Calculated properties

According to G0W0 with the Bethe-Salpeter equation (from r2SCAN), Y2O2(O2) [No. 12] (remark: estimated for the indirect exciton, with the direct one at 4.85 eV) has a calculated optical gap by G0W0 and the Bethe-Salpeter equation of 4.68 eV.
At the G0W0 with the Bethe-Salpeter equation (from r2SCAN) level, LiCa2IO6 [R-3] (remark: estimated for the indirect exciton, with the direct one at 4.74 eV) shows a calculated optical gap by G0W0 and the Bethe-Salpeter equation of 4.58 eV.
At the G0W0 with the Bethe-Salpeter equation (from r2SCAN) level, KMgRhF6 [P312] shows a calculated optical gap by G0W0 and the Bethe-Salpeter equation of 1.64 eV, an energy of the lowest direct exciton by G0W0 and the Bethe-Salpeter equation of 1.66 eV and a calculated binding energy of the exciton that the optical gap counts of 5.01 eV.
At the G0W0 with the Bethe-Salpeter equation (from r2SCAN) level, molybdic oxide [No. 176] (remark: estimated for the indirect exciton, with the direct one at 3.43 eV) shows a calculated optical gap by G0W0 and the Bethe-Salpeter equation of 3.29 eV. Experimentally, MoO3 (Pnma) has an optical gap of 3.05 eV (direct edge, optical spectra).
According to G0W0 with the Bethe-Salpeter equation (from r2SCAN), Cs2AgBiCl6 double perovskite [Fm-3m] (remark: estimated for the indirect exciton, with the direct one at 3.86 eV) has a calculated optical gap by G0W0 and the Bethe-Salpeter equation of 2.75 eV. Experimentally, it has a band gap of 2.77 eV (cubic double perovskite, powder, optical absorption).
According to G0W0 with the Bethe-Salpeter equation (from r2SCAN), Ba2NiH6 [No. 12] has a calculated optical gap by G0W0 and the Bethe-Salpeter equation of 2.24 eV, an energy of the lowest direct exciton by G0W0 and the Bethe-Salpeter equation of 2.30 eV and a calculated binding energy of the exciton that the optical gap counts of 0.74 eV.
According to G0W0 with the Bethe-Salpeter equation (from r2SCAN), Sr2SnSeS3 [No. 40] has a calculated optical gap by G0W0 and the Bethe-Salpeter equation of 3.60 eV, an energy of the lowest direct exciton by G0W0 and the Bethe-Salpeter equation of 3.63 eV and a calculated binding energy of the exciton that the optical gap counts of 0.39 eV.
According to G0W0 with the Bethe-Salpeter equation (from r2SCAN), K3PdF5 [No. 62] has a calculated optical gap by G0W0 and the Bethe-Salpeter equation of 1.74 eV, an energy of the lowest direct exciton by G0W0 and the Bethe-Salpeter equation of 1.81 eV and a calculated binding energy of the exciton that the optical gap counts of 3.73 eV.
According to G0W0 with the Bethe-Salpeter equation (from r2SCAN), rubidium hexafluoroantimonate [No. 148] has a calculated optical gap by G0W0 and the Bethe-Salpeter equation of 7.52 eV, an energy of the lowest direct exciton by G0W0 and the Bethe-Salpeter equation of 7.55 eV and a calculated binding energy of the exciton that the optical gap counts of 3.00 eV.
At the G0W0 with the Bethe-Salpeter equation (from r2SCAN) level, ScAlCO [R-3m] (remark: estimated for the indirect exciton, with the direct one at 2.66 eV) shows a calculated optical gap by G0W0 and the Bethe-Salpeter equation of 1.34 eV.
According to G0W0 with the Bethe-Salpeter equation (from r2SCAN), AgC4N3 [R-3c] has a calculated optical gap by G0W0 and the Bethe-Salpeter equation of 3.60 eV, an energy of the lowest direct exciton by G0W0 and the Bethe-Salpeter equation of 3.60 eV and a calculated binding energy of the exciton that the optical gap counts of 1.15 eV.
At the G0W0 with the Wannier-Mott model (from r2SCAN) level, CaAl2Se4 [No. 66] (remark: estimated for the indirect exciton, with the direct one at 4.49 eV, and with the binding by the Wannier-Mott model) shows a calculated optical gap by G0W0 and the Bethe-Salpeter equation of 4.40 eV.